Compound, Space group, System, Functional, Remark, Result
Sc₆Mg₆ReAu₁₁Sn₁₂, No. 6, (100)-oriented surface, "BEEF-vdW, on RPBE's structures", -, adsorption energy ΔE_H calculated with the BEEF-vdW functional -0.10 eV; adsorption energy ΔE_S calculated with the BEEF-vdW functional -1.16 eV; BEEF-vdW adsorption energy difference (H minus S) 1.07 eV
Y₃Zr₃CoSn₂, No. 189, -, DFT-r2SCAN, -, net spin moment 0.43 Bohr magnetons per atom
BaPbS2, R-3m, -, r²SCAN+rVV10, -, lightest principal electron mass 0.26 m_e; heaviest principal electron mass 0.84 m_e; energy separation to the next conduction band at the CBM 1.33 eV; minimum CB to CB+1 separation ΔE_min around the CBM 1.26 eV; abs(Ec↑ − Ec↓) 0.00 eV; effective hole mass mh* along the direction of smallest mass 0.59 m_e
ZnGa14GeN16, P-42m, -, r²SCANh, -, computed energy band gap 2.87 eV
dialuminum triselenide, No. 44, -, DFT-r2SCAN, -, bulk modulus B 33 GPa
NdCo₂Al, No. 51, -, DFT-r2SCAN, 4f moments left out; the magnetic order is undecided, net spin moment 0.90 Bohr magnetons per atom
Hf₂Ta₅Fe₆, No. 166, -, DFT-r2SCAN, -, D_calc 13.39 g/cm3; ΔE vs. competing phases 55 meV per atom; cohesive energy per atom 6.29 eV per atom; Fermi-level density of states 0.77 per eV per atom
PrPtSi, No. 109, -, DFT-r2SCAN, -, cell volume per atom 21.7 Å^3/atom
vanadium diarsenide, No. 12, -, DFT-r2SCAN, -, shear elastic modulus 102 GPa; modulus of elasticity in tension 242 GPa
Ba₂CaSi₂O₅Br₄, No. 90, -, an estimate of Ce³⁺'s light (PBEsol ΔSCF and a learned potential's force constants), in a strongly distorted host, predicted Stokes shift ΔS of the Ce³⁺ activator 0.44 eV; predicted full width at half maximum of each of the two Ce³⁺ emission sub-bands at 300 K 252 meV
CoOsO₄, No. 12, -, DFT-HSE06, -, heat of formation -1.05 eV per atom
GaAsS4, I-4, -, DD-r²SCANH with spin-orbit coupling, -, computed energy band gap 3.14 eV